First-principles data

Cr<sub>4</sub>ZnCuS<sub>8</sub> (F-43m)
functional: DFT (r2SCAN)
volume: 17.4 Å³/atom

Na2BaMn(PO4)2 (P-3m1)
functional: r²SCAN+U
volume: 12.8 Å³/atom

Nb<sub>2</sub>Sr<sub>2</sub>O<sub>7</sub> (C2/m)
functional: DFT (r2SCAN)
volume: 17.8 Å³/atom
observed: Nb2Sr2O7 (Cmc21): volume = 13.58 Å³/atom (diffraction)

LiP (P2<sub>1</sub>/c)
functional: DFT (r2SCAN)
volume: 15.7 Å³/atom
observed: volume = 15.58 Å³/atom (diffraction)

Tb<sub>2</sub>SrS<sub>4</sub> (Pnma)
functional: DFT (r2SCAN)
volume: 24.8 Å³/atom

BaCo<sub>2</sub>(PO<sub>4</sub>)<sub>2</sub>·H<sub>2</sub>O (C2)
functional: r²SCAN+U
volume: 11.8 Å³/atom

CdAg<sub>2</sub>SiO<sub>4</sub> (I-4)
functional: DFT (r2SCAN)
volume: 13.3 Å³/atom

SrV10O15 (Cmce)
functional: r²SCAN+U
volume: 10.7 Å³/atom
observed: volume = 10.29 Å³/atom (diffraction)

Mo<sub>4</sub>GaTe<sub>4</sub>Se<sub>4</sub> (F-43m)
functional: DFT (r2SCAN)
volume: 23.8 Å³/atom
observed: volume = 23.03 Å³/atom (diffraction)

FeSe<sub>2</sub> (Pa-3)
functional: DFT (r2SCAN)
volume: 16.0 Å³/atom
observed: FeSe2 (Pnnm): volume = 16.58 Å³/atom (diffraction)

Bi<sub>2</sub>Ba<sub>4</sub>O<sub>9</sub> (P-1)
functional: DFT (r2SCAN)
volume: 17.5 Å³/atom

Ge<sub>2</sub>TeSe (R3m)
functional: r²SCAN+rVV10
volume: 26.8 Å³/atom